DFT results

| compound | symmetry | case | method | remark | result | experimental value |
|---|---|---|---|---|---|---|
| Ni$_{3}$Sn | Pmmn, No. 59 | - | PBE | - | ΔE$_{f}$ -0.18 eV atom⁻¹ | Ni3Sn (LT, P63/mmc): formation enthalpy -99.6 kJ/mol (298 K, nominal composition Ni0.74Sn0.26, tin solution calorimetry) |
| rock-salt PbSe | Fm-3m | (110) surface, 8.8 Å film | HSE06 | - | electron affinity χ 3.32 eV | PbSe (Fm-3m): electron affinity 4.2 eV |
| wurtzite BP(10-10) surface | - | thickness t = 8.3 Å | PBEsol | - | average nearest-neighbor distance 1.900 Å; film thickness (nucleus to nucleus) 6.451 Å; minimum distance between any two atoms 1.828 Å | - |
| 1T-SnSe$_{2}$ | P-3m1, No. 164 | - | HSE06@PBE | - | calculated minimum direct band gap 1.463 eV | smallest direct gap 1.62 eV (CdI2 type (C6), direct transition, optical absorption) |
| InAlSb$_{2}$ | Cm, No. 8 | - | PBE | - | near-Fermi-level density of states (DOS, window half-width ≈ 0.2 eV) 0.439 states/eV per atom | - |
| α-NaVO3 | C2/c | - | PBE | - | ΔE$_{f}$ -2.32 eV atom⁻¹ | formation enthalpy -1145.8 kJ/mol (298 K) |
| SrRuO3 | Pnma | - | MACE-MPA-0 (machine-learned potential) | - | V/N 12.5 Å³/atom | volume 12.08 Å³/atom (diffraction) |
| In$_{2}$AlGaO$_{6}$ | R3, No. 146 | Pb at the Al position ($\mathrm{Pb_{Al}}$), 1/4 substitution | PET-OMat-S (machine-learned potential) | - | ΔE$_{sub}$ 6.39 eV | - |
| Li2CuO2 | Immm | (010) surface, 5.4 Å film | LDA | - | average nearest-neighbor distance 1.867 Å; film thickness (nucleus to nucleus) 3.727 Å; minimum distance between any two atoms 1.826 Å | - |
| MgRuN2 | R3m | neutral Mg vacancy, 28-atom cell | r2SCAN | - | near-Fermi-level density of states (DOS, window half-width ≈ 0.4 eV) 0.489 states/eV per atom | - |
| Si$_{3}$C(11-20) surface | P3m1, No. 156 | thickness t = 5.1 Å | PBEsol | - | surface energy per unit area 1.05 J/m2 | - |
| HfSSe | P3m1, No. 156 | 2D slab, 1L | HSE06 | - | calculated minimum direct band gap 2.424 eV | - |
| VHf$_{2}$NbC$_{4}$ | Pmmm, No. 47 | N at the C position ($\mathrm{N_{C}}$) (next to 4 Hf and 2 V), 25% N substitution | SCAN | - | near-Fermi-level density of states (DOS, window half-width ≈ 0.4 eV) 0.460 states/eV per atom | - |
| BaAgBi | P63/mmc | K substituting for Ba, 1 in 8 | r2SCAN | - | ΔE$_{sub}$ 1.61 eV | - |
| ZrHf$_{2}$O$_{6}$ | C222, No. 21 | - | r2SCAN | - | lattice parameter a 6.138 Å; unit cell dimension b 10.70 Å; lattice parameter c 6.763 Å; ρ$_{calc}$ 4.070 g/cm³; average nearest-neighbor distance 1.940 Å; avg. distance from Zr to its 4 NNs 1.961 Å | - |
| zinc-blende ZnS | F-43m | (110) surface, 9.5 Å film | HSE06+D3(BJ) | - | electron affinity χ 3.07 eV | electron affinity 3.8 eV ((110) face, photoemission ionisation energy minus band gap) |
| PbSn$_{4}$Se$_{5}$(110) surface | I4/mmm, No. 139 | thickness t = 12.0 Å | r2SCAN | - | IP 4.23 eV | - |
| In$_{2}$AsSb | P3m1, No. 156 | Bi at the Sb position ($\mathrm{Bi_{Sb}}$) (site 1 of 3), 1/9 substitution | r2SCAN | - | ΔE$_{sub}$ 0.44 eV | - |
| rhombohedral InGaAl2O6 | R3 | Zn(Ga), 1 in 4 | PBEsol | - | largest local magnetic moment (spin contribution) 0.113 Bohr magnetons | - |
| Hf3CN2 | P2/m | B substituting for N (site 2 of 3), 1 in 8 | PBEsol | - | near-Fermi-level density of states (DOS, window half-width ≈ 0.4 eV) 0.229 states/eV per atom | - |
| Ga4GeS8 | C2/m | - | RPBE | - | calculated largest energy gap near the Fermi level 0.751 eV; calculated energy of the lowest unoccupied state relative to the highest occupied state 0.751 eV | - |
| PdNiGeSi | P21 | (001) surface, 5.6 Å film | r2SCAN | - | average nearest-neighbor distance 2.356 Å; film thickness (nucleus to nucleus) 4.102 Å; minimum distance between any two atoms 2.327 Å | - |
| Ni2Ge3 | P-3m1 | - | PBE | - | calculated energy gap 0.00 eV | - |
| orthorhombic CrAs(100) surface | - | thickness t = 11.2 Å | PBEsol | doubtful: the cells may differ in a second way, such as a distortion that only some of them made, so their differences needn't come from the stated change | surface energy per unit area 2.16 J/m2 | - |
| BiSbSeTe$_{2}$ | R3m, No. 160 | 2D slab, 1L | r2SCAN+D3(BJ) | doubtful | IP 5.25 eV | - |
| cubic YSn$_{3}$(111) surface | - | thickness t = 13.4 Å | r2SCAN | - | calculated energy gap 0.00 eV | - |
| HfTiO$_{4}$ | Pmn2$_{1}$, No. 31 | neutral Ti-site vacancy ($\mathrm{V_{Ti}}$), 24 atoms per supercell | PBE | - | mean outward relaxation of the nearest neighbours around the defect 0.400 Å; max. displacement of host atoms 1.250 Å | - |
| La$_{2}$AlRu$_{3}$ | R-3m, No. 166 | - | PET-OMat-S (machine-learned potential) | - | ΔE$_{f}$ -0.29 eV atom⁻¹ | - |
| MnSnO3 | R3c | Ge substituting for Sn, 1 in 8 | r2SCAN | doubtful | near-Fermi-level density of states (DOS, window half-width ≈ 0.4 eV) 0.035 states/eV per atom | - |
| GeSb$_{2}$Te$_{4}$ | R3m, No. 160 | 2D slab, 2-layer slab | r2SCAN+rVV10 | doubtful | IP 5.22 eV | - |
| WMoTe$_{4}$ | P-3m1, No. 164 | Bi at the Mo position ($\mathrm{Bi_{Mo}}$), 1/6 substitution | rev-vdW-DF2 | - | calculated energy of the lowest unoccupied state relative to the highest occupied state 0.000 eV | - |
| HfTiSi$_{4}$(010) surface | Amm2, No. 38 | thickness t = 5.4 Å | optB88-vdW | - | work function Φ 4.35 eV | - |